First-principles data

| Crystal | Symmetry | Functional | Result | expt. |
|---|---|---|---|---|
| SnZnTe2 | P3m1 | rVV10 | cell volume per atom 34.5 Å³/atom | - |
| IrO2 | P42/mnm | DFT (r2SCAN) | basal-plane ρ_e-ph at 300 K 7.354 μΩ cm; e-ph resistivity at 300 K (I ∥ c) 12.25 μΩ cm; λ_ep 0.166; electron mean free path (EMFP) at 300 K 15.53 nm | resistivity = 28 μΩ cm (rutile, single crystal, in the basal plane, 300 K, resistivity), resistivity = 49 μΩ cm (rutile, single crystal, along c, 300 K, resistivity) |